Calculated properties

[DFT (PBEsol)] InGa2P3 (P3m1): density ρ = 4.408 g cm⁻³, average nearest-neighbor distance = 2.395 Å, lattice constant a = 3.932 Å, lattice constant c = 19.54 Å, mean distance between the phosphorus site and the 4 closest atoms = 2.421 Å
[PBE+D3] GaAlNP (P3m1): ΔE_f = -0.38 eV atom⁻¹
[DFT (PBEsol)] Sb2Se2Te, two-dimensional crystal, biaxial strain ε_∥ = -0.8% (remark: doubtful): EA = 4.58 eV
[DFT (PBE)] ordered Hg0.5Zn0.5S (R3m), (0001)-plane biaxial strain: +3%: volume per atom = 24.3 Å³/atom
[r²SCAN+D3(BJ)] GaAl2B3N6 (Cm) (remark: doubtful: it includes the strain energy of another functional's geometry): ΔE_f = -0.86 eV atom⁻¹
[HSE03] TiSiO4 (F-43m), lattice fixed to that of ZrSiO4: calculated smallest valence-to-conduction band gap at the same k-point = 4.868 eV
[MACE-MPA-0 (machine-learned potential)] TiSi6C7 (R3m): volume per atom = 11.0 Å³/atom
[MACE-MPA-0 (machine-learned potential)] GaAlBN3 (P3m1): volume per atom = 9.4 Å³/atom
[PBE+U] NaCrSi2O6 (C2/c): lattice constant a = 9.742 Å, b = 8.850 Å, lattice constant c = 5.351 Å, conventional-cell β = 107.7 °; vs measured: a = 9.579, b = 8.722, c = 5.267 Å (single crystal, 297 K, single-crystal X-ray diffraction, on the paper's own axes)
[DFT (PBE)] MgTi4O8 (R-3m) (remark: doubtful: it includes the strain energy of another functional's geometry): ΔE_f = -2.86 eV atom⁻¹
[DFT (PBEsol)] Cu2GaInSe4 (I-4), +1.2% biaxial strain in the (001) plane: lattice constant a = 5.730 Å, lattice constant c = 11.18 Å, density ρ = 5.677 g cm⁻³, average nearest-neighbor distance = 2.426 Å, shortest Ga nearest-neighbour distance = 2.450 Å, longest center-to-vertex distance in the Ga coordination polyhedron = 2.450 Å
[PET-OMAD-S (machine-learned potential)] ZrVSi2 (Pmmm): volume per atom = 15.0 Å³/atom